Simulation summary

Within r2SCAN, MgV10Cu7 (Amm2, No. 38) is found to have a bulk modulus of 150 GPa.

CsSc18Te21 (P-62m) was studied in r²SCAN+rVV10, where its bulk modulus equals 32 GPa.

(AsH3)(As4S4) (P1) was studied in r²SCAN+rVV10, where its bulk modulus equals 8 GPa.

Within r²SCAN+rVV10, Ba3Pb6Te2Se7 (P-31m, No. 162) is found to have a bulk modulus of 47 GPa.

Within r2SCAN, AgCr2O4 (Fd-3m) is found to have a bulk modulus of 178 GPa.

Hf2PbB3 (P-6m2, No. 187) was studied in r2SCAN, where its bulk modulus equals 104 GPa.

Within r²SCAN+rVV10, YTeCl (Pnma, No. 62) is found to have a bulk modulus of 32 GPa.

Within r2SCAN, AgCd2AlS4 (I-42m, No. 121) is found to have a bulk modulus of 64 GPa.

Experimentally, ZrN (Fm-3m) has a bulk modulus of 248 GPa. Within r2SCAN, zirconium nitride (P63/mmc, No. 194) is found to have a bulk modulus of 259 GPa.

As measured, FeSe2 (marcasite-type orthorhombic, Pnnm) has a bulk modulus of 114.1 GPa (single crystal, 300 K, single-crystal X-ray microdiffraction in diamond anvil cell). Within r²SCAN+rVV10, iron diselenide (P21/c, No. 14) is found to have a bulk modulus of 129 GPa.

Within r2SCAN, Rb2ZnO2 (Ibam, No. 72) is found to have a bulk modulus of 43 GPa.

Within r²SCAN+rVV10, CsNaLu2Te4 (Cmcm) is found to have a bulk modulus of 36 GPa.

CoFeN (P4mm, No. 99) was studied in r2SCAN, where its bulk modulus equals 177 GPa.

Within r²SCAN+U, Bi24Cu7MnO48 (C2, No. 5) is found to have a bulk modulus of 41 GPa.

Within r²SCAN+rVV10, Be2AlSbTe2 (Cmc21) is found to have a bulk modulus of 58 GPa.

Within r2SCAN, Co2MnN3 (I-4m2, No. 119) is found to have a bulk modulus of 167 GPa.

LuMn23Co24 (I4/mmm, No. 139) was studied in r2SCAN, where its bulk modulus equals 196 GPa.

As measured, TiS2 (P-3m1) has a bulk modulus of 45.9 GPa. TiS2 (Pnma) was studied in r²SCAN+rVV10, where its bulk modulus equals 55 GPa.

Within r²SCAN+rVV10, Cs2ZnSnS4 (Fddd, No. 70) is found to have a bulk modulus of 17 GPa.

Within LDA, Hf15NbGe16 (Cm, No. 8) is found to have a bulk modulus of 151 GPa.

Within r2SCAN, LiCu3 (Pmmn, No. 59) is found to have a bulk modulus of 103 GPa.

Sc4Zr9S24 (C2/m, No. 12) was studied in r2SCAN, where its bulk modulus equals 36 GPa.

Ba5LaTh25P32 (P2/m, No. 10) was studied in r2SCAN, where its bulk modulus equals 84 GPa.

Within r2SCAN, MgHf2N3 (Pnma, No. 62) is found to have a bulk modulus of 243 GPa.

Within r2SCAN, Ti5CN4 (I4/m, No. 87) is found to have a bulk modulus of 289 GPa.

Within r2SCAN, SmPd2Pb (Fm-3m, No. 225) is found to have a bulk modulus of 103 GPa.

Mo4N5 (P63mc, No. 186) was studied in r2SCAN, where its bulk modulus equals 362 GPa.

Within r2SCAN, PbW2O8 (P213) is found to have a bulk modulus of 81 GPa.

Within r2SCAN, LiMnScWO6 (R3, No. 146) is found to have a bulk modulus of 148 GPa.

Within r2SCAN, ScHf7TiN11 (Cm) is found to have a bulk modulus of 236 GPa.

Within r2SCAN, BaPb2Hf2S7 (Cmc21, No. 36) is found to have a bulk modulus of 57 GPa.

Within r2SCAN, Ag2ZnNiO4 (C2/c, No. 15) is found to have a bulk modulus of 155 GPa.